CsLiAu2Cl6 [I-4m2] / DFT-PBE (remark: doubtful: it includes the strain energy of another functional's geometry) / ΔE_f: -0.9 eV/atom
As4SSe5, sheet / PET-OMat-S (machine-learned potential) / ΔE_f: -0.1 eV/atom
PbCdSeTe [P3m1] / MACE-MPA-0 (machine-learned potential) / ΔE_f: -0.4 eV/atom
YAgO3 [P6_3cm] / MACE-MPA-0 (machine-learned potential) / ΔE_f: -1.9 eV/atom
CdAg2Sn [F-43m] / PET-OMat-S (machine-learned potential) / ΔE_f: 0.1 eV/atom
NbMoSe2Te2 [P3m1] / MACE-MPA-0 (machine-learned potential) (remark: doubtful: it includes the strain energy of another functional's geometry) / ΔE_f: -0.5 eV/atom
MnFe4Pt2Ni3 [Pm] / MACE-MPA-0 (machine-learned potential) / ΔE_f: -0.1 eV/atom
InGaSe3 [R3c] / DFT-PBEsol (remark: doubtful: it includes the strain energy of another functional's geometry) / ΔE_f: -0.4 eV/atom
CdSiN2 [R3m] / PBEsol+D3(BJ) / ΔE_f: -0.3 eV/atom
La2TiCoO6 [Fm-3m] / DFT-PBEsol (remark: doubtful) / ΔE_f: -2.9 eV/atom
WZrSe4 [P-6m2] / DFT (r2SCAN) (remark: doubtful: it includes the strain energy of another functional's geometry) / ΔE_f: -0.9 eV/atom
strontium stannate [P4/mbm] / DFT (LDA) / ΔE_f: -2.6 eV/atom
TiTaCN [R3m] / revTPSS / ΔE_f: -1.2 eV/atom
CuInI4 [R-3m] / MACE-MPA-0 (machine-learned potential) (remark: doubtful: it includes the strain energy of another functional's geometry) / ΔE_f: -0.4 eV/atom
GaVSn2 [R3m] / DFT (LDA) / ΔE_f: 0.3 eV/atom
AlB2-type vanadium diboride [P6/mmm] / PET-OMAD-S (machine-learned potential) / ΔE_f: -0.8 eV/atom; vs measured: formation enthalpy -212.1 kJ/mol (298 K, solute-solvent drop calorimetry)